Calculated properties

At the r2SCAN level, the (001) surface of MgHgS2 [P-4m2] shows a γ_surf of 0.3 J/m^2. In experiments on NaOH (P21/m), the volume is 10.98 Å³/atom (diffraction). According to r2SCAN, alpha-caustic soda has a volume per atom of 10 Å^3/atom. At the HSE06 level, CuSbS [Pnma] shows a calculated direct gap Eg^dir of 0.64 eV. According to r2SCAN, CuGa7Si8O28 [P1] has a calculated electronic band gap of 0.8 eV. At the HSE06 level, Li18AuTa17O36 [P3m1] shows a calculated electronic band gap of 1.0 eV. At the HSEsol level, Bi3In5Se12 [Ia-3d] shows a calculated electronic band gap of 1.9 eV. As measured, Nb3B4 (Immm) has a density of 7.3 g/cm³. According to PBEsol, Nb3B4 [Immm] has a density ρ of 7.42 g/cm^3, an energy relative to competing phases of -5 meV atom⁻¹ and a D(EF) of 0.29 per eV per atom. According to HSE06+D3, PbSnTeSe [R3m] has a volume per atom of 29 Å^3/atom. At the HSE06 level, La2Bi4O9 [C2] shows a calculated electronic band gap of 2.5 eV. According to r2SCAN, Ag2Al2Te3S [C2] has a r2SCAN high-frequency relative permittivity of 7.10. At the r2SCAN level, Y5Pd2Te2 [Cmcm] shows a B0 of 57 GPa. According to r2SCAN, the (10-10) surface of BaIr3Ga2 [P6/mmm] has a γ_surf of 1.5 J/m^2. When CuInSe0.5S1.5 (alloy, I-42d) is measured, the band gap is 1.33 eV (film, 295 K, optical transmission). At the HSE06 level, Cu2In2SeS3 [C2] shows a calculated direct gap Eg^dir of 1.09 eV and a calculated E_gap with SO coupling of 1.08 eV. According to HSE06, Ga2SeS [P-3m1] has a calculated electronic band gap of 2.1 eV. At the RPA, on RPBE's structures level, the (110) surface of CsCl-type RuSi [Pm-3m] (sites: 1) shows a RPA adsorption energy of H of -0.12 eV. At the r2SCAN level, ordered inverse spinel magnesium gallium oxide [P4_122] shows a total magnetic moment per atom of 0.0 μB/atom. At the r2SCAN level, LaV47N24 [Cm] shows a B0 of 271 GPa. According to HSE06, Nb3W(PO4)6 [R3] has a calculated electronic band gap of 0.2 eV. At the r2SCAN level, the (001) surface of LiHf4N5 [I4/m] shows an E_vac − EF of 2.2 eV. At the r2SCAN level, WCo [P6_3/mmc] shows a ΔHf of 0.1 eV atom⁻¹. According to r2SCAN, Ba3Dy4O9 [R32] has a density ρ of 7.35 g/cm^3 and an energy relative to competing phases of 21 meV atom⁻¹. At the r²SCAN+rVV10 level, a neutral tellurium vacancy in K2AgTaTe4 [Fddd] shows a net magnetic moment of the vacancy supercell relative to the pristine supercell of 0.00 μ_B. According to the study of adsorption in HSE06+D4 (starting from r²SCAN's structures), the (100) surface of rocksalt nickel monoxide has a H2O adsorption energy (HSE06+D4) of -0.61 eV, a NH3 adsorption energy (HSE06+D4) of -0.80 eV and a HSE06+D4 adsorption energy difference (H2O minus NH3) of 0.19 eV. According to r²SCAN+rVV10, Zn2SiTe4 [I-4] has a ΔHf of -0.3 eV atom⁻¹. According to r2SCAN, YSb3Se6 [R3m] has a B0 of 25 GPa. According to r²SCAN+rVV10, Sc9As5O5 [P4/n] has a modulus of rigidity (G) of 44 GPa and a Young's modulus of elasticity of 118 GPa. According to r2SCAN, the (001) surface of Ag2CdSiTe3S [Cm] (remark: may be polar) has a γ_surf of 0.6 J/m^2. At the HSE06 level, AgIn3As2Te2 [P-4m2] shows a calculated direct gap Eg^dir of 0.36 eV and a calculated E_gap with SO coupling of 0.19 eV. According to HSE06, CuMo2O7 [P2/c] has a largest atomic magnetic moment of 0.79 μ_B, a magnetization of 0.00 T and an energy of the lowest non-ferromagnetic order relative to the ferromagnetic state of -5 meV per magnetic atom. At the r2SCAN level, the (010) surface of AlTi8Nb8Sb7O48 [P1] shows a γ_surf of 0.9 J/m^2. According to r2SCAN, Ag16Hg7AuGe8O32 [P1] has a ΔHf of -0.8 eV atom⁻¹. According to HSE06+D3, Zn3BeO4 [I-42m] has a ΔHf of -1.8 eV atom⁻¹.